Calculated properties

When Ra2AsI (R-3m, No. 166) (under uniaxial strain of -1% in the [11-20] direction) is calculated with DD-r2SCANH, the calculated lowest direct bandgap is 2.420 eV.

We ran vdW-DF-cx on ordered ZnSe0.8Te0.2 (R3m, No. 160) and found that its electron band mass is 0.08 m0.

When Si3C (R3m, No. 160) (at 7.5 GPa) is calculated with vdW-DF2, the calculated energy band gap is 0.00 eV.

When ordered In0.75Ga0.25Se (R3m, No. 160) (+3% equibiaxial strain in (0001), other strain components zero) is calculated with rVV10, the strain-induced change in total energy is 13.15 meV atom⁻¹ and the average in-plane stress (tensile positive) is 2.238 GPa.

We ran r2SCAN+rVV10 on ScInSe2 (P63/mmc, No. 194) (+2% biaxial strain parallel to (0001)) and found that its mean atomic volume is 25.6 Å3/atom.

We ran PBEsol+D3(BJ) on Ba5CaSi2O2 (Imm2, No. 44) (remark: doubtful: it includes the strain energy of another functional's geometry) and found that its excess enthalpy over a mechanical mixture of Imma Ca3SiO and Imma Ba3SiO is 34.51 meV atom⁻¹.

When tetragonal SiS2 (I-42d) (+0.75% uniaxial strain along [110]) is calculated with r2SCAN, the lattice parameter along the a axis is 5.568 Å, the c is 8.656 Å, the density is 2.282 g/cm³, the average nearest-neighbor distance is 2.136 Å, the shortest Si–X distance (X in the first shell) is 2.136 Å and the distance from Si to its farthest first-shell neighbor is 2.136 Å. When unstrained SiS2 (I-42d) is measured, a = 5.42, c = 8.718 Å (diffraction). When unstrained SiS2 (Ibam) is measured, the density is 2020 kg/m³ (298 K).

When Ti2Al5 (C2/m, No. 12) is calculated with HISS, the D(E) averaged from about 0.2 eV below to about 0.2 eV above EF is 0.389 states/eV per atom.

When RuSi2 (P4/mmm, No. 123) is calculated with MS2, the D(E) averaged from about 0.2 eV below to about 0.2 eV above EF is 0.278 states/eV per atom and the mean magnitude of the group velocity on the Fermi surface is 4.182 10⁵ m/s.

When BaAu2P2 (P21/m) is calculated with PBEsol, the mean atomic volume is 20.5 Å3/atom.

We ran r2SCAN on TaAu (P4/nmm) and found that its E_form is -0.11 eV per atom.

We ran SevenNet-0+D3(BJ) (machine-learned potential) on SrLa2O2F4 (I4/mmm, No. 139) (remark: doubtful: the cell is unstable against strain in DFT) and found that its bulk modulus B is 95 GPa.

We ran vdW-DF3-opt1 on Sc3Ir2In (P4/mmm, No. 123) and found that its calculated energy band gap is 0.00 eV.

When Cu2HgZrSe2Te2 (Fmm2) (+1% biaxial strain in the (100) plane) is calculated with PET-OMat-S (machine-learned potential) (remark: without LO-TO splitting), the ω_max(Γ) is 242 cm^-1.

When VRu2Zn (P4/mmm, No. 123) is calculated with HSE06, the mean atomic volume is 13.2 Å3/atom.

When TaAu4 (I4/m, No. 87) is calculated with PBEsol (remark: without LO-TO splitting), the ω_max(Γ) is 148 cm^-1.

We ran PET-MAD-S 1.6 (machine-learned potential) on YRh2NiB (P4/mmm, No. 123) (under uniaxial strain of -2% in the [100] direction) and found that its strain-induced change in total energy is 4.363 meV atom⁻¹ and its stress along the uniaxial loading direction (positive for tension) is -5.140 GPa.

When Rb2VF4 (I4/mmm) (-0.5% biaxial strain in the (001) plane) is calculated with HSE06, the net spin moment is 0.00 μ_B/atom.

We ran evGW0@PBEsol on Sn4Si3GeSe12 (P1) and found that its calculated energy band gap is 1.89 eV.

We ran PBEsol on K2MnCl5Br (I4mm, No. 107) (remark: without LO-TO splitting) and found that its ω_max(Γ) is 346 cm^-1.

When Rb2PtF4Cl2 (I4/mmm, No. 139) is calculated with optB88-vdW, the mean atomic volume is 20.2 Å3/atom.

When OsRu3Se8 (R-3, No. 148) is calculated with r2SCAN, the transverse sound velocity vt of the polycrystalline aggregate is 3.488 km/s and the θD from elastic constants is 440.4 K.

We ran vdW-DF3-opt2 on ordered Sn0.375Si0.625 (I-42m, No. 121) (remark: doubtful) and found that its electron band mass is 0.26 m0.

We ran HSE06 on TiAlMoNi (Cmm2, No. 35) and found that its calculated energy band gap is 0.00 eV.

When CaCu2Sn2 (C2/m, No. 12) (under uniaxial strain of -1.5% in the [001] direction) is calculated with OFR2, the D(E) averaged from about 0.2 eV below to about 0.2 eV above EF is 0.377 states/eV per atom, the strain-induced change in total energy is 1.391 meV atom⁻¹ and the stress along the uniaxial loading direction (positive for tension) is -1.408 GPa.

We ran MACE-MPA-0 (machine-learned potential) on YSbO4 (I41/amd, No. 141) and found that its softest optical mode frequency at q = 0 (negative if unstable) is 67.36 cm^-1.

We ran PBEsol on LiNbRhTl (F-43m, No. 216) and found that its E_form is -0.19 eV per atom.

We ran SevenNet-0 (machine-learned potential) on Ta6CN2 (P-31m, No. 162) and found that its arithmetic mean of the Voigt and Reuss shear moduli is 79.57 GPa, its Hill-averaged Young's modulus is 217.7 GPa, its elastic stiffness coefficient c11 is 380.1 GPa, its elastic stiffness coefficient c12 is 225.9 GPa, its elastic stiffness coefficient c13 is 220.7 GPa and its elastic stiffness coefficient c33 is 374.1 GPa.

When ordered Zr0.75Ti1.25N (Imm2, No. 44) is calculated with PBEsol, the bulk modulus B is 203 GPa.

When Zn3Se2Te (Imm2, No. 44) is calculated with Stillinger-Weber (force field) (remark: without LO-TO splitting), the ω_max(Γ) is 324 cm^-1.

When SrTiGe (P4/nmm, No. 129) (constrained to the SrMnGe lattice) is calculated with SevenNet-0 (machine-learned potential) (remark: without LO-TO splitting), the ω_max(Γ) is 249 cm^-1.

When YLiGa (P63/mmc) (at 4 GPa) is calculated with PBEsol, the D(E) averaged from about 0.2 eV below to about 0.2 eV above EF is 1.046 states/eV per atom.